Computed values

full-Heusler FeCo2Si, -3.6% axial strain along [001] at fixed cross-section
functional: DFT-HSE06
lowest optical phonon at the zone centre (negative if imaginary): 270.6 cm⁻¹

RbBaHgBi (F-43m)
functional: DFT-r2SCAN
hole mass (harmonic mean over directions): 0.406 m_e

metacinnabar (HgS)
functional: DFT-PBEsol
remark: doubtful
mean lattice thermal conductivity at 300 K: 1.689 W/(m K)
mean lattice thermal conductivity at 300 K with a single isotope of each element: 1.693 W/(m K)

MgLiBN2 (I-4m2)
functional: DD-RSH-CAM
computed smallest direct gap: 6.202 eV

paraelectric Al2BaO4
functional: MACE-MPA-0 (machine-learned potential)
volume: 15.5 Å³ per atom
lab value: volume = 14.82 Å³/atom (diffraction)

LiCaP (P4/nmm)
functional: DFT-r2SCAN
remark: doubtful
hole mass (harmonic mean over directions): 0.435 m_e

InPdY (P-62m)
functional: DFT-HSE06
formation energy: -1.00 eV per atom

FeNi3Al4 (P4/mmm), +1.2% biaxial strain in the (100) plane
functional: DFT-PBEsol
remark: without LO-TO splitting
highest zone-center phonon: 358 cm⁻¹

Sn4SiGe5 (Cm)
functional: AM05
density of states within about 0.2 eV of the Fermi level: 0.037 states/eV per atom

V2CGa (R-3m)
functional: DFT-HSE06
volume: 11.7 Å³ per atom

NbZrC2 (R3m)
functional: DFT-r2SCAN
density of states within about 0.2 eV of the Fermi level: 0.517 states/eV per atom
mean Fermi velocity: 2.984 10⁵ m/s

Sn5S4Te (R-3m), on the lattice of Pb5S4Te
functional: DFT-r2SCAN
computed band gap: 0.00 eV

Al3AsSb2 (P3m1)
functional: DFT-PBEsol
volume: 27.1 Å³ per atom

SrNiCu2 (R3m)
functional: DFT-r2SCAN
lattice constant a: 4.135 Å
lattice constant c: 15.44 Å
density: 5.958 g/cm³
mean distance to the nearest neighbour: 2.520 Å

Mo2VZr2 (R-3m)
functional: HISS
volume: 17.6 Å³ per atom

C15 Co2Zr, +1.6% axial strain along [001] at fixed cross-section
functional: DFT-PBEsol
resistivity from phonons at 300 K (in the basal plane): 46.03 μΩ cm
resistivity from phonons at 300 K (along c): 44.66 μΩ cm
electron-phonon coupling constant λ: 0.541
electrons' mean free path at 300 K: 2.081 nm

Y2O2Te (I4/mmm)
functional: PET-OMAD-S (machine-learned potential)
volume: 18.3 Å³ per atom

Li4Se3S (P3m1)
functional: DFT-PBEsol
lowest optical phonon at the zone centre (negative if imaginary): 19.28 cm⁻¹

GaAgPtPd (I4/mmm)
functional: SevenNet-l3i5 (machine-learned potential)
transverse speed of sound in a polycrystal: 1.543 km/s
elastic Debye temperature: 206.8 K

WMoSe4 (Cm), at 4 GPa
functional: vdW-DF-cx
volume: 18.8 Å³ per atom

CsTlHgS2 (P2/c)
functional: DFT-r2SCAN
volume: 36.0 Å³ per atom

KO8 (F222)
functional: DFT-PBEsol
volume: 15.2 Å³ per atom

As2SSe2 (R-3m)
functional: DFT (LDA)
lowest optical phonon at the zone centre (negative if imaginary): 67.36 cm⁻¹

MnIrO3 (R-3)
functional: DFT-r2SCAN
remark: not the ground state
density: 9.079 g/cm³
mean distance to the nearest neighbour: 2.017 Å
lattice constant a: 5.209 Å
lattice constant c: 13.78 Å
mean distance from the Ir site to its 6 nearest neighbours: 2.038 Å

PdCd (Pm-3m), on the lattice of PdIn
functional: DFT-r2SCAN
remark: doubtful
mean Fermi velocity: 8.220 10⁵ m/s

NaLiSe (F-43m)
functional: DFT-HSE06
computed smallest direct gap: 3.519 eV

CoSn2 (Fm-3m), +0.5% biaxial strain in the (001) plane
functional: DFT-HSE06
volume: 19.1 Å³ per atom
lab value: unstrained CoSn2 (I4/mcm): volume = 18.42 Å³/atom (diffraction)

MgCaAsH (P4/nmm)
functional: LDA (VWN)
computed smallest direct gap: 1.296 eV

Sc2Y2Se3S (Pm), (001) biaxial strain, ε = -2%
functional: HISS
density of states within about 0.2 eV of the Fermi level: 0.134 states/eV per atom
energy relative to the unstrained cell: 8.478 meV/atom
mean in-plane stress, positive in tension: -3.224 GPa

LaRbSSe (R3m)
functional: PET-OMat-S (machine-learned potential)
lowest optical phonon at the zone centre (negative if imaginary): 63.83 cm⁻¹
mean lattice thermal conductivity at 300 K: 2.236 W/(m K)
lattice thermal conductivity across the c axis at 300 K: 2.722 W/(m K)
lattice thermal conductivity along the c axis at 300 K: 1.265 W/(m K)
mean lattice thermal conductivity at 300 K with a single isotope of each element: 2.256 W/(m K)

C11b Al2Fe
functional: PET-OMAD-S (machine-learned potential)
elastic constant C44: 148.4 GPa
Poisson's ratio (Hill average): 0.236
longitudinal speed of sound in a polycrystal: 7.477 km/s
transverse speed of sound in a polycrystal: 4.393 km/s
elastic Debye temperature: 625.6 K

Zn2GeO4 (Cmc2_1)
functional: DD-PBE0
computed band gap: 3.78 eV
lab value: Zn2GeO4 (R-3): band gap = 4.68 eV